hybrid DFT (HSE06) run on BeNaAgSiSe4 (I-4, #82), I-4 order with 100% unlike pairs finished: unit cell dimension a = 6.123 Å, lattice parameter c = 9.828 Å, density = 4.361 g cm⁻³, average nearest-neighbor distance = 2.370 Å
hybrid DFT (HSE06) run on LiAgAl2Sn2Se8 (Imm2, #44) finished: unit cell dimension a = 7.633 Å, length of lattice vector b = 7.897 Å, lattice parameter c = 10.93 Å, density = 5.230 g cm⁻³, average nearest-neighbor distance = 2.578 Å
DFT (PBEsol) run on ordered LiMg0.5Cd0.5Bi (P-4m2, #115) finished: unit cell dimension a = 4.799 Å, lattice parameter c = 6.756 Å, density = 6.067 g cm⁻³, average nearest-neighbor distance = 2.929 Å
DFT (r2SCAN) run on La2Ir3RhGe4 (P-4m2), at 10 GPa finished: unit cell dimension a = 4.214 Å, lattice parameter c = 9.968 Å, density = 11.71 g cm⁻³, average nearest-neighbor distance = 2.592 Å, shortest Ir–X distance (X in the first shell) = 2.415 Å, maximum distance from Ir to its first-shell neighbors = 2.468 Å
DFT (PBEsol) run on K2AgAuS2 (P-6m2, #187), P-6m2 order with 0% unlike pairs finished: unit cell dimension a = 4.265 Å, lattice parameter c = 9.244 Å, density = 5.100 g cm⁻³, average nearest-neighbor distance = 2.764 Å
DFT (r2SCAN) run on CaZnGe (P6_3/mmc, #194) finished: unit cell dimension a = 4.258 Å, lattice parameter c = 8.260 Å, density = 4.561 g cm⁻³, average nearest-neighbor distance = 2.709 Å
DFT (r2SCAN) run on FePbTeO6 (P312, #149) finished: unit cell dimension a = 5.080 Å, lattice parameter c = 5.405 Å, density = 6.690 g cm⁻³, average nearest-neighbor distance = 1.966 Å
DFT (r2SCAN) run on K2BaIrO5 (Immm), at 4 GPa finished: unit cell dimension a = 3.811 Å, length of lattice vector b = 5.817 Å, lattice parameter c = 12.32 Å, density = 5.933 g cm⁻³, average nearest-neighbor distance = 2.172 Å, shortest Ir–X distance (X in the first shell) = 1.905 Å
HSE06+D3 run on Hf2TiSe6 (C2/m, #12), -0.5% uniaxial strain along [010] finished: unit cell dimension a = 14.10 Å, length of lattice vector b = 3.657 Å, lattice parameter c = 8.940 Å, density = 6.648 g cm⁻³, average nearest-neighbor distance = 2.597 Å, shortest Se–X distance (X in the first shell) = 2.558 Å
r2SCAN+rVV10 run on PtPd2Te3Se3 (R3, #146) finished: unit cell dimension a = 6.773 Å, lattice parameter c = 15.14 Å, density = 8.511 g cm⁻³, average nearest-neighbor distance = 2.607 Å
HSE06+D3 run on C14H10N4O4 (P-1, #2), at 1 GPa finished: unit cell dimension a = 3.605 Å, length of lattice vector b = 7.402 Å, lattice parameter c = 12.09 Å, density = 1.583 g cm⁻³, average nearest-neighbor distance = 1.138 Å, shortest N–X distance (X in the first shell) = 1.153 Å; vs experiment: C14H10N4O4 (P-1): a = 3.684, b = 7.582, c = 12.451 Å (single crystal, 298 K, single-crystal X-ray diffraction, on the paper's own axes)
DFT (r2SCAN) run on Ge3Si2C (P3m1, #156), at 4 GPa finished: unit cell dimension a = 3.640 Å, lattice parameter c = 18.30 Å, density = 4.524 g cm⁻³, average nearest-neighbor distance = 2.165 Å, shortest Si–X distance (X in the first shell) = 1.906 Å, maximum distance from Si to its first-shell neighbors = 2.383 Å